{"compound": "Al1 Co1 Pt6", "space_group": "P4/mmm", "method": "r²SCAN", "on-site magnetic moment m_Co [Bohr magnetons]": 2.41}
{"compound": "Cd1 Cl8 Np1 Tl2", "space_group": "P2/m", "method": "r²SCAN+rVV10", "on-site magnetic moment m_Np [Bohr magnetons]": 2.86}
{"compound": "Co1 Ge1 Zr4", "space_group": "P4/mcc", "method": "r²SCAN", "on-site magnetic moment m_Zr [Bohr magnetons]": -0.05, "on-site magnetic moment m_Co [Bohr magnetons]": 0.49}
{"compound": "Co1 Pd5 Pt6", "space_group": "Immm", "method": "r²SCAN", "on-site magnetic moment m_Co [Bohr magnetons]": 2.35}
{"compound": "Cu1 Ga4 Mn2", "space_group": "I4/mmm", "method": "r²SCAN", "on-site magnetic moment m_Mn [Bohr magnetons]": 3.21, "on-site magnetic moment m_Cu [Bohr magnetons]": -0.04, "on-site magnetic moment m_Ga [Bohr magnetons]": -0.09}
{"compound": "As2 Co2 O8 Ra1", "space_group": "R3̄", "method": "r²SCAN+U", "on-site magnetic moment m_Co [Bohr magnetons]": 2.62}
{"compound": "BaCa3Pt", "space_group": "Pm-3m", "method": "r²SCAN", "on-site magnetic moment m_Ba [Bohr magnetons]": 0.18, "on-site magnetic moment m_Pt [Bohr magnetons]": 0.10}
{"compound": "MnO2", "space_group": "R-3m", "method": "r²SCAN+U+rVV10", "on-site magnetic moment m_Mn [Bohr magnetons]": 2.70, "on-site magnetic moment m_O [Bohr magnetons]": -0.04, "lab value": "MnO2 (rutile, P42/mnm): ordered moment = 2.34 μB (for Mn, neutron scattering)"}
{"compound": "Am1 Cu3 Te3", "space_group": "R3̄", "method": "r²SCAN", "on-site magnetic moment m_Cu [Bohr magnetons]": -0.06, "on-site magnetic moment m_Am [Bohr magnetons]": 6.40, "on-site magnetic moment m_Te [Bohr magnetons]": -0.07}
{"compound": "Nb1 Sn4 V1", "space_group": "I4/mcm", "method": "r²SCAN", "on-site magnetic moment m_Nb [Bohr magnetons]": 1.11, "on-site magnetic moment m_V [Bohr magnetons]": -1.56}
{"compound": "O10 Pa1 U4", "space_group": "I4/m", "method": "r²SCAN+U", "on-site magnetic moment m_Pa [Bohr magnetons]": 0.17, "on-site magnetic moment m_U [Bohr magnetons]": 1.87}
{"compound": "Mn1 Na1 O4 Rb2", "space_group": "P2₁/m", "method": "r²SCAN+U", "on-site magnetic moment m_Mn [Bohr magnetons]": 1.54}